Calculated properties

crystal; symmetry; case; theory; remark; result; experiment
Al2PSb; R3m; Si substituting for Sb, 1 in 7; PBEsol; -; "computed largest energy gap near the Fermi level 0.244 eV; computed E_gap (HOMO-LUMO) 0.000 eV"; -
LuYAl2O6; Imm2, no. 44; neutral vacant Lu site (Va_Lu), simulation box of 40 atoms; B3LYP; -; "computed largest energy gap near the Fermi level 5.088 eV; computed E_gap (HOMO-LUMO) 0.834 eV; net magnetic moment of the simulation cell (spin only) 3 μ_B; highest spin magnetic moment among all atomic sites 0.666 μ_B"; -
Cd2SeTe; P-4m2, no. 115; -; B3LYP; -; "computed largest energy gap near the Fermi level 1.629 eV; computed E_gap (HOMO-LUMO) 1.629 eV"; -
InGa5As6; Pm; -; HSEsol; -; "computed largest energy gap near the Fermi level 0.961 eV; computed E_gap (HOMO-LUMO) 0.961 eV"; -
GaAl5N6; P31m, no. 157; neutral vacant N site (Va_N) (site 2 of 3), simulation box of 36 atoms; LDA; -; "computed largest energy gap near the Fermi level 2.690 eV; computed E_gap (HOMO-LUMO) 0.058 eV"; -
ScInGaN3; Imm2; neutral N interstitial, under -2.4% of biaxial strain in the (001) plane ({001} on the underlying tetragonal axes), 30-atom cell; HSE06; doubtful; computed largest energy gap near the Fermi level 1.645 eV; -
GaAlAs2; Cm, no. 8; neutral Al-on-Ga antisite defect (Al_Ga) (site 2 of 4), simulation box of 32 atoms; HSE06@PBE; -; "computed largest energy gap near the Fermi level 1.916 eV; computed E_gap (HOMO-LUMO) 1.916 eV"; -
orthorhombic YAlO3; -; neutral Al-on-Y antisite defect (Al_Y), simulation box of 40 atoms; HSE06+D3(BJ)-ATM; -; "computed largest energy gap near the Fermi level 6.827 eV; computed E_gap (HOMO-LUMO) 6.827 eV"; -
cuprite (Cu2O); -; substitutional Zn impurity at the Cu site (Zn_Cu), substitution level 1/32; PBEsol; -; "computed largest energy gap near the Fermi level 0.380 eV; computed E_gap (HOMO-LUMO) 0.000 eV"; undoped Cu2O (Pn-3m): band gap = 2.1 eV (direct)
Li2SbNbO6; R3, no. 146; neutral Nb-on-Sb antisite defect (Nb_Sb), simulation box of 40 atoms; MS2; -; "computed largest energy gap near the Fermi level 3.205 eV; computed E_gap (HOMO-LUMO) 3.205 eV"; -
K3ClI2; C2/m, no. 12; +2.4% biaxial strain in the (11-20) plane, indexed on the ordered cell; HSE06@PBE; -; "computed largest energy gap near the Fermi level 4.656 eV; computed E_gap (HOMO-LUMO) 4.656 eV"; -
Ba3In2O6; I4/mmm, no. 139; substitutional F impurity at the O site (F_O) (next to 1 In), dopant: F, 16.7%; PBEsol; doubtful; computed largest energy gap near the Fermi level 0.272 eV; undoped Ba3In2O6 (tetragonal, I4/mmm): band gap = 2.8 eV (powder)
GeSi2N4; P21/m, no. 11; substitutional Ga impurity at the Ge site (Ga_Ge), substitution level 1/4; revPBE+D3; doubtful: the moment doesn't fit the electron count, so bands are partly filled on this k-mesh; "computed largest energy gap near the Fermi level 3.654 eV; computed E_gap (HOMO-LUMO) 0.000 eV"; -
ZnS; P3m1, no. 156; substitutional Cl impurity at the S site (Cl_S) (site 8 of 8), dopant: Cl, 12.5%; rSCAN; -; "computed largest energy gap near the Fermi level 1.018 eV; computed E_gap (HOMO-LUMO) 0.000 eV"; undoped ZnS (phase not stated): band gap = 3.7 eV (298 K)
Ge2Sb2Se5; -; neutral Sb-on-Ge antisite defect (Sb_Ge) in a sheet, simulation box of 36 atoms; r2SCAN; -; "computed largest energy gap near the Fermi level 0.730 eV; computed E_gap (HOMO-LUMO) 0.000 eV"; -
HfTiO4; P21212, no. 18; substitutional Zr impurity at the Hf site (Zr_Hf), substitution level 1/4; PBEsol; -; "computed largest energy gap near the Fermi level 2.736 eV; computed E_gap (HOMO-LUMO) 2.736 eV"; HfTiO4 (orthorhombic, Pbcn): optical gap = 3.42 eV (film, annealed, indirect allowed transition, XPS Hf:Ti 0.38:0.62, optical absorption)
GeBi2Te4; -; substitutional Sb impurity at the Te site (Sb_Te) (3-fold site) in a sheet, substitution level 1/16; PBE; -; "computed largest energy gap near the Fermi level 0.883 eV; computed E_gap (HOMO-LUMO) 0.000 eV"; -
Mg3CTe; Pm-3m, no. 221; substitutional Se impurity at the Te site (Se_Te), substitution level 1/8; vdW-DF-cx; -; "computed largest energy gap near the Fermi level 0.957 eV; computed E_gap (HOMO-LUMO) 0.957 eV"; -
Ga2CS; Cm, no. 8; +3.6% biaxial strain in the (10-10) plane, indexed on the ordered cell; HSE06@PBE; -; "computed largest energy gap near the Fermi level 1.696 eV; computed E_gap (HOMO-LUMO) 1.696 eV"; -
SiGeO4; Cmmm, no. 65; neutral vacant O site (Va_O) (next to 1 Ge and 2 Si), simulation box of 24 atoms; HSE06@PBE; -; "computed largest energy gap near the Fermi level 4.333 eV; computed E_gap (HOMO-LUMO) 4.333 eV"; -
SrCaTi2O6; I-42m, no. 121; substitutional Sb impurity at the Ti site (Sb_Ti), substitution level 1/8; PBEsol; doubtful: the moment doesn't fit the electron count, so bands are partly filled on this k-mesh; "computed largest energy gap near the Fermi level 2.495 eV; computed E_gap (HOMO-LUMO) 0.000 eV"; -
Sc2Ga2AlN5; R-3m, no. 166; neutral Sc-on-Al antisite defect (Sc_Al), simulation box of 40 atoms; PBEsol; -; "computed largest energy gap near the Fermi level 0.941 eV; computed E_gap (HOMO-LUMO) 0.941 eV"; -
GaAl2PAs2; P3m1, no. 156; -; PBEsol; -; "computed largest energy gap near the Fermi level 1.164 eV; computed E_gap (HOMO-LUMO) 1.164 eV"; -
La5YO9; P3m1, no. 156; -; optB88-vdW; -; "computed largest energy gap near the Fermi level 3.797 eV; computed E_gap (HOMO-LUMO) 3.797 eV"; -
Mg6S5Se; P3m1, no. 156; -; HSE06@PBE; -; "computed largest energy gap near the Fermi level 3.719 eV; computed E_gap (HOMO-LUMO) 3.719 eV"; -
GeSi7; I-42m, no. 121; -; PBEsol; -; "computed largest energy gap near the Fermi level 0.382 eV; computed E_gap (HOMO-LUMO) 0.382 eV"; -
W3MoS8; Pmm2, no. 25; -; rev-vdW-DF2; -; "computed largest energy gap near the Fermi level 0.784 eV; computed E_gap (HOMO-LUMO) 0.784 eV"; Mo0.25W0.75S2 (alloy, P63/mmc): optical gap = 1.9 eV (1 layer, reflectance contrast at room temperature)
t-ZrO2; -; substitutional N impurity at the O site (N_O), substitution level 1/16; PBEsol; -; "computed largest energy gap near the Fermi level 2.681 eV; computed E_gap (HOMO-LUMO) 0.168 eV"; undoped ZrO2 (tetragonal, P42/nmc): band gap = 5.8 eV
MnP2O6; P-31m; neutral O vacancy, 27-atom cell; PBEsol; -; "computed largest energy gap near the Fermi level 1.585 eV; computed E_gap (HOMO-LUMO) 1.585 eV"; -
Mg3Cd5Se2Te6; R3m, no. 160; -; LDA; -; "computed largest energy gap near the Fermi level 0.527 eV; computed E_gap (HOMO-LUMO) 0.527 eV"; -
Ga4TeSeS2; P3m1, no. 156; neutral vacant S site (Va_S) (site 1 of 2), simulation box of 32 atoms; HSE06; -; "computed largest energy gap near the Fermi level 0.399 eV; computed E_gap (HOMO-LUMO) 0.399 eV"; -
MoWSe4; -; 2D sheet; HSE06; -; "computed largest energy gap near the Fermi level 2.099 eV; computed E_gap (HOMO-LUMO) 2.099 eV"; -